First-principles data

Crystal  Space group  System  Functional  Remark  Result  experiment
orthorhombic Sc2InN3  Immm, no. 71  -  PET-MAD-S 1.6 (machine-learned potential)  -  volume 12 Å³ per atom  -
triclinic Zr7P4O8  P-1, no. 2  +0.5% uniaxial strain along [010]  HSE06@PBE  -  theoretical smallest direct gap 1.670 eV  -
orthorhombic Al2B2N3As  Pmm2, no. 25  -  rVV10  -  lowest optical phonon at the zone centre (negative if imaginary) 30.04 cm⁻¹  -
InSn  P63/mmc  +1% biaxial strain in the (11-20) plane  r2SCAN meta-GGA  without LO-TO splitting  highest zone-center phonon 123 cm⁻¹  -
orthorhombic LiC  Immm, no. 71  +3% biaxial strain in the (001) plane  MACE-MPA-0 (machine-learned potential)  without LO-TO splitting  highest zone-center phonon 1764 cm⁻¹  unstrained LiC (Immm): highest zone-centre phonon = 1872 cm⁻¹ (powder, Raman at room temperature)
rhombohedral LiAuF6  R-3, no. 148  -0.8% biaxial strain in the (0001) plane  DFT (PBEsol)  -  energy relative to the unstrained cell 0.104 meV/atom; mean in-plane stress, positive in tension -0.199 GPa  -
cubic CsSnBr3  Pm-3m  -  DFT (PBEsol)  doubtful: the gap is so narrow that the bands may be inverted  hole mass (harmonic mean over directions) 0.029 m_e  -
ordered In0.75Ga0.25S  -  2D sheet  HSE06@PBE  -  theoretical band gap 2.8 eV  -
orthorhombic NiMn  Amm2, no. 38  at 5 GPa  DFT (PBE)  -  magnetic moment 0.0 μB per atom  -
TaW3Si8  C2/m  -  PET-MAD-S 1.6 (machine-learned potential)  without LO-TO splitting  highest zone-center phonon 434 cm⁻¹  -
cubic Ba2HfRuO6  Fm-3m, no. 225  +1.5% uniaxial strain along [001], other dimensions held  DFT (PBEsol)  -  magnetic moment 0.2 μB per atom  -
tetragonal LaSiGeTaO8  I-4m2, no. 119  -1.5% biaxial strain in the (100) plane  AM05  doubtful  electron effective mass 2.06 electron masses  -
monoclinic ordered Mg0.5Zn0.5O  Cm, no. 8  -1.2% uniaxial strain along [010]  rigid-ion Morse (force field)  -  volume 12 Å³ per atom  -
trigonal Pt2NiCuAl5  P3m1, no. 156  -  DFT (PBEsol)  -  volume 16 Å³ per atom  -
orthorhombic Hf2ZrSiO8  C222, no. 21  -  MACE-MPA-0 (machine-learned potential)  -  formation energy -3.3 eV per atom  -
rhombohedral ordered Mg0.75Zn0.25O  R-3m, no. 166  -  MACE-MPA-0 (machine-learned potential)  -  elastic Debye temperature 710.3 K  -
monoclinic H4MnO2BrCl  Cm, no. 8  +1% uniaxial strain along [010]  DFT (PBE)  -  longest distance from O to its first shell of neighbours 0.996 Å  -
Pt3Co2Ni  Cmmm  -  PET-OMat-S (machine-learned potential)  without LO-TO splitting  highest zone-center phonon 224 cm⁻¹  -
tetragonal ordered KMnP0.5As0.5  P4mm, no. 99  -  DFT (PBE)  -  formation energy -0.4 eV per atom  -
SbAlP2  R3m  -  DFT (PBE)  -  density 3.268 g/cm³; mean distance to the nearest neighbour 2.440 Å; lattice constant a 3.879 Å; lattice constant c 24.64 Å; mean distance from the Sb site to its 4 nearest neighbours 2.909 Å  -
orthorhombic ordered LaCl1.5I1.5  Amm2, no. 38  -  PBE+D3(BJ)  -  formation energy -2.2 eV per atom  -
orthorhombic ordered Ta0.5Nb0.5P  Pmm2, no. 25  -  DFT-LDA  -  volume 15 Å³ per atom  -
rhombohedral ordered In0.5Ga0.5AlSe3  R3, no. 146  -  DFT (PBE)  -  formation energy -0.6 eV per atom  -
tetragonal LiNaO  P4/nmm, no. 129  -2.4% biaxial strain in the (001) plane  MACE-MPA-0+D3(BJ) (machine-learned potential)  -  volume 9 Å³ per atom  -